DFT results

DFT (PBEsol) predicts that tetragonal CaRhGeSi2(100) surface (No. 107) (6.2 Å thin film) has a surface energy of 1.1 J/m2. SevenNet-0 (machine-learned potential) gives Pt8Sb (I4/mmm) (remark: without LO-TO splitting) a highest zone-center phonon of 111 cm-1. r2SCAN meta-GGA gives Cd on the Sn site (Cd_Sn) in perovskite barium stannate (1 out of 8) a computed widest gap near the Fermi level of 1.983 eV and a computed gap between filled and empty levels of 0.000 eV. Measurements on undoped BaSnO3 (perovskite, Pm-3m) find a band gap of 3.1 eV. HSE06 hybrid DFT predicts that P on the O site (P_O) (next to 2 In and 1 Sc) in monoclinic K2ScInO4 (No. 10) (1 out of 16) has a computed widest gap near the Fermi level of 1.790 eV, a computed gap between filled and empty levels of 1.413 eV, a net spin moment of the cell of 1 μB and a largest spin moment on one atom of 0.506 μB. DFT (PBEsol) predicts that orthorhombic BaCdS2 (No. 62) has a lattice constant a of 7.172 Å, a lattice constant b of 4.156 Å, a lattice constant c of 13.77 Å, a density of 5.078 g/cm³, a mean distance to the nearest neighbour of 2.655 Å and a shortest distance between two atoms of 2.486 Å. In experiments on BaCdS2 (Pnma), a = 7.278, b = 4.167, c = 13.919 Å (diffraction, on the paper's own axes). r2SCAN meta-GGA predicts that P on the Cu site (P_Cu) in cubic Cu2O (cuprous oxide) (No. 224) (1 out of 32) (remark: doubtful: the moment doesn't fit the electron count, so bands are partly filled on this k-mesh) has a computed gap between filled and empty levels of 0.000 eV. r2SCAN meta-GGA gives La on the Ca site (La_Ca) in hexagonal CaCo5 (No. 191) (1 out of 6) a substitution energy of -0.6 eV. r²SCAN+SOC gives rhombohedral SrPuO4 (No. 166) a largest spin moment on one atom of 2.400 μB and a largest orbital moment on one atom, in size of 0.673 μB. HSE06 hybrid DFT gives rhombohedral CdZn2S3(11-20) surface (No. 160) (5.8 Å thin film) a computed band gap of 3.4 eV. DFT (PBEsol) gives neutral Pt on the vanadium site (Pt_V) in hexagonal V2FePt6 (No. 189) (supercell of 27 atoms) (remark: not the ground state; doubtful) a net spin moment of the cell of 8.91 μB. DFT (PBEsol) predicts that tetragonal IrCo(001) surface (No. 141) (3.7 Å thin film) has a surface energy of 3.3 J/m2. PBEsol+DMFT gives rhombohedral PdNi3 (No. 166) a largest lasting moment of a d shell in the paramagnet of 0.446 μB, a largest instantaneous moment of a d shell of 1.054 μB and a mass enhancement of the quasiparticles of 2.596. MS-B86bl predicts that IrAl3 (P63/mmc) has a density of states within about 0.4 eV of the Fermi level of 0.228 states/eV per atom. r2SCAN meta-GGA predicts that Au on the Co site (Au_Co) in orthorhombic Ir3Co (No. 44) (1 out of 9) (remark: doubtful: it includes the strain energy of another functional's geometry) has a substitution energy of 1.4 eV. HSE06 hybrid DFT predicts that rhombohedral Mg2Zn3Se4Te(11-20) surface (No. 160) (4.1 Å thin film) has an electron affinity of 3.0 eV. DFT (PBEsol) gives B on the Be site (B_Be) in tetragonal BeAg2SnSe4 (No. 121) (1 out of 4) a substitution energy of 1.7 eV.